First-principles data

When MgZnSe₂ [P6̄m2, #187] (+3% uniaxial strain parallel to [0001]) is calculated with DFT-LDA, the lowest optical phonon at the zone centre (negative if imaginary) is -115.2 cm⁻¹. We ran GGA-PBEsol on Rb₂MnFeC₆N₆ [Fm3̄m, #225] (at the lattice parameters of Cs₂MnFeC₆N₆) and found that its bulk modulus is 87 GPa. We ran HSE06+D3 on YZnPSe [R3̄m, #166] and found that its density is 4.718 g/cm³, its mean distance to the nearest neighbour is 2.581 Å, its lattice constant a is 4.049 Å, its lattice constant c is 39.30 Å and its mean distance from the Se site to its 3 nearest neighbours is 2.720 Å. We ran HSE on CaBeAsH [P3m1, #156] and found that its elastic constant C33 is 105.1 GPa, its elastic constant C44 is 52.57 GPa, its Poisson's ratio (Hill average) is 0.179, its longitudinal speed of sound in a polycrystal is 6.283 km/s, its transverse speed of sound in a polycrystal is 3.930 km/s and its elastic Debye temperature is 528.0 K. When TiCo₇ [Fm3̄m, #225] ((001) biaxial strain, ε∥ = -2.25%, ε⊥ = 0) is calculated with PBEsol+DMFT, the largest lasting moment of a d shell in the paramagnet is 0.433 μB, the largest instantaneous moment of a d shell is 1.616 μB and the mass enhancement of the quasiparticles is 1.678. When Ru₆CoCu [Pm3̄, #200] is calculated with MACE-MPA-0 (machine-learned potential) (remark: without LO-TO splitting), the top optical phonon is 310 cm⁻¹. We ran HSE06@PBE on Ba₂BiTaO₆ [Amm2, #38] and found that its computed smallest direct gap is 1.731 eV. Measurements on Ba2BiTaO6 (R-3) find a band gap of 3.2 eV (film, 40 nm, optical absorption). When K3MnCl5 [I4/mcm] (spins alternating (101) planes) is calculated with DFT-LDA, the net moment is 0.00 μB per atom. We ran HSE on Ba₆SSe₃Te₂ [C2/m, #12] (-1.6% isotropic strain within the (100) plane) and found that its longest distance from Ba to its first shell of neighbours is 3.480 Å and its strain normal to the (100) plane is 0.538 %. When C₁₁H₁₃ClN₂O [P1̄, #2] (+0.5% uniaxial strain parallel to [100]) is calculated with HSE06+D3, the volume is 9.6 Å³ per atom. When unstrained C11H13ClN2O (P-1) is measured, the volume is 9.93 Å³/atom (296 K, diffraction). When Zr₂CN [C2/m, #12] is calculated with DFT-LDA (remark: doubtful: it includes the strain energy of another functional's geometry), the energy of formation is -1.73 eV per atom. We ran GGA-PBEsol on KClF₆ [R3̄m, #166] (+1.6% isotropic strain within the (112̄0) plane) and found that its volume is 15.7 Å³ per atom. When TaZnAl₂ [P4/mmm, #123] is calculated with HSE12s (remark: without LO-TO splitting), the top optical phonon is 336 cm⁻¹. When Ti [P6/mmm, #191] is calculated with GGA-PBEsol, the volume is 16.4 Å³ per atom. In experiments on Ti (P63/mmc), the volume is 17.64 Å³/atom (diffraction). When Hf₆InGaN [P3m1, #156] is calculated with GGA-PBEsol, the computed band gap is 0.00 eV. We ran r²SCAN on InGaB₂As₄ [Cm, #8] (at a pressure of 10 GPa) and found that its lattice constant a is 12.00 Å, its lattice constant b is 3.589 Å, its lattice constant c is 6.518 Å, its density is 6.059 g/cm³, its mean distance to the nearest neighbour is 2.144 Å and its shortest distance from Ga to its first shell of neighbours is 2.357 Å.